Calculations on SiC (space group Imm2) (under biaxial strain of +1.6% in the (100) plane) with LC-ωPBE yield a computed band gap of 6.3 eV. Experimentally, unstrained SiC (4H, P63mc) has a band gap of 3.2 eV (scanning tunnelling spectroscopy).
Calculations on Ga3PAs2 (space group P3m1) (+0.5% uniaxial strain along [0001]) with r²SCAN yield a computed band gap of 1.2 eV.
Calculations on 2H-WSe2 ((0001) biaxial strain, ε_∥ = +2.25%, ε_⊥ = 0) with DFT-LDA yield a computed band gap of 0.8 eV. Measurements on unstrained WSe2 (layer-type, P63/mmc) find a band gap of 1.2 eV.
With LDA+SOC, we obtain for In2SbTe (space group P4/mmm) a computed band gap of 0.0 eV.
With HISS, we obtain for W7Ag (space group C2/m) a computed band gap of 0.0 eV.
With HISS, we obtain for Ti2CCl2 (space group P-3m1) a computed band gap of 0.0 eV.
Calculations on SrYRu2Ge2 (space group P4mm) with GGA-PBEsol yield a computed band gap of 0.0 eV.
With HSE, we obtain for ZrWNb2 (space group Fm-3m) a computed band gap of 0.0 eV.
Calculations on CaLiPb (space group I4/mmm) with OFR2 yield a computed band gap of 0.0 eV.
Calculations on BeHgZnSe3 (space group Imm2) (in the unit cell of BeHgZnS3) with DSH yield a computed band gap of 2.5 eV.
Calculations on LiNaMoO4 (space group I-4) with HSE yield a computed band gap of 6.2 eV.
With Hartree-Fock, we obtain for InScB2As4 (space group I-42m) a computed band gap of 5.5 eV.
Calculations on anatase (TiO2) with HSE yield a computed band gap of 3.6 eV. Experiment gives TiO2 (I41/amd) a band gap of 3.2 eV (anatase, bulk).
Calculations on ScPt2In (space group Cmcm) with HSE yield a computed band gap of 0.0 eV.
With HSE06+D3(BJ), we obtain for WTiS2Se2 (space group P3m1) a computed band gap of 0.0 eV.
Calculations on AuBr3 (space group P-1) (at 1.5 GPa) with DD-RSH-CAM yield a computed band gap of 1.8 eV.
Calculations on CaZn3Te4 (space group P-4m2) with mBJ yield a computed band gap of 2.3 eV.
With revPBE0, we obtain for LT-TiPtGe a computed band gap of 2.3 eV.
Calculations on CsH2I (space group Pmmn) with r2SCAN+D3(BJ) yield a computed band gap of 4.8 eV.
Calculations on Ba2SrZnS4 (space group Cmmm) with HSE yield a computed band gap of 2.2 eV.
Calculations on Al2SeS (space group P2/m) with HSE06+D3 yield a computed band gap of 2.1 eV.
With SCAN0, we obtain for HgZn5S4Te2 (space group R3) (+3% shear deformation between [11-20] and [0001]) a computed band gap of 2.3 eV.
Calculations on IrAg7 (space group Fm-3m) with HSE yield a computed band gap of 0.0 eV.
Calculations on In2SnTeO8 (space group Cmmm) (at 2 GPa) with r²SCAN yield a computed band gap of 1.5 eV.
Calculations on TiCu2Si (space group F-43m) with LAK yield a computed band gap of 0.0 eV.
With HSE, we obtain for Sc3InAl2N6 (space group P-3m1) a computed band gap of 2.3 eV.
With HSE, we obtain for Mg2Ga2PN (space group Imma) a computed band gap of 0.0 eV.
With DD-RSH-CAM, we obtain for cubic perovskite AgZnF3 a computed band gap of 7.1 eV.
Calculations on CaMg2P2O8 (space group P-3) with HSE yield a computed band gap of 6.8 eV.
Calculations on LaCuSi (space group P63/mmc) (on the lattice of LaZnSi) with HSE yield a computed band gap of 0.0 eV.
Calculations on InB3As2Sb2 (space group C2) with HSE yield a computed band gap of 0.6 eV.
Calculations on AuScS2 (space group R-3m) with DD-r2SCANH yield a computed band gap of 2.2 eV.